Computed values

Q: What does DFT (PBEsol) give for tetragonal Cd4MgTe5 (I-4m2) (remark: doubtful)?
A: The mean clamped-ion dielectric constant is 8.077 and the direction-averaged n(0) is 2.842.

Q: What does DFT (PBEsol) give for monoclinic CsNa2S3SbSe (Cm)?
A: The static dielectric constant ε0 is 7.9.

Q: What does WC give for orthorhombic AgAuCs2S4Ti (C222) (pressure: 1 GPa)?
A: The computed band-gap energy is 1.33 eV.

Task: estimate the hybrid DFT (HSE06) result for monoclinic AlS2Tl (C2/c) (remark: doubtful: it relaxed to a cell whose proportions differ from the given one's by over 8%).
Answer: frequency of the lowest Γ-point optical mode (negative values denote imaginary frequencies) 34.81 cm-1

Q: What does PBEsol+DMFT give for orthorhombic Ca2Ge3Mn4Pb (Amm2) (in the Ba2Mn4PbGe3 lattice)?
A: The computed band-gap energy is 0.00 eV.

Task: estimate the BLYP result for omega-elemental tantalum.
Answer: frequency of the lowest Γ-point optical mode (negative values denote imaginary frequencies) -100.2 cm-1

Task: estimate the DFT (r2SCAN) result for tetragonal As2Ba2Mg2O (I4/mmm) (remark: without LO-TO splitting).
Answer: highest Γ-point phonon frequency 398 cm-1

Task: estimate the DFT (PBEsol) result for LaGaAl (P63/mmc).
Answer: ρ0λ within the basal plane 15.32 10⁻¹⁶ Ω m², c-axis resistivity scaling figure of merit (ρ0λ) 23.15 10⁻¹⁶ Ω m², VRH Poisson's ratio 0.201, longitudinal sound speed in the polycrystalline material 5.035 km/s, vt (polycrystal) 3.082 km/s and Debye temperature (elastic) 352.2 K

Task: estimate the DFT (PBEsol) result for Be5Zr (P6/mmm).
Answer: density of electronic states g(E) within roughly 0.2 eV on either side of the Fermi level 0.289 states/eV per atom, GH 113.5 GPa, modulus of elasticity (Hill average) 263.8 GPa, C11 248.0 GPa, C12 89.75 GPa and C13 54.98 GPa

Task: estimate the HSE06+BSE result for wurtzite beryllium monosulfide (+0.75% biaxial strain parallel to (11-20)) (remark: doubtful: the reference from which the result counts may be unsound).
Answer: ground-state direct-exciton binding energy 0.358 eV

Task: estimate the hybrid DFT (HSE06) result for rhombohedral AgAs3Cu2Sr3 (R32).
Answer: atomic volume 23.7 Å³/atom

Q: What does DFT (r2SCAN) give for tetragonal Ga3LaPd (I4mm)?
A: The frequency of the lowest Γ-point optical mode (negative values denote imaginary frequencies) is 72.14 cm-1.

Q: What does DFT (r2SCAN) give for tetragonal Au3PY (P4mm)?
A: The mass density is 12.07 g cm⁻³, the avg. NN distance rNN is 2.603 angstrom, the a-axis lattice constant is 4.028 angstrom, the c-axis length is 6.027 angstrom and the average distance from the Au site to the atoms in its nearest-neighbour shell is 2.591 angstrom.

Q: What does PET-OMat-S (machine-learned potential) give for tetragonal LiNiP (P4/nmm)?
A: The heat of formation is -0.63 eV/atom.

Q: What does hybrid DFT (HSE06) give for monoclinic yttrium pentaphosphide (P2_1/m) ([010] axis strained uniaxially by +0.8%)?
A: The distance from Y to its farthest first-shell neighbor is 3.031 angstrom and the average transverse strain is -0.189 %.

Task: estimate the GFN1-xTB (tight binding) result for 2H-niobium(IV) sulfide (P6_3/mmc) (remark: doubtful: it relaxed to a cell whose proportions differ from the given one's by over 8%; without LO-TO splitting).
Answer: highest Γ-point phonon frequency 354 cm-1
As measured, NbS2 (3-layer polytype, R3m) has a highest zone-centre phonon of 450 cm⁻¹ (Raman spectroscopy).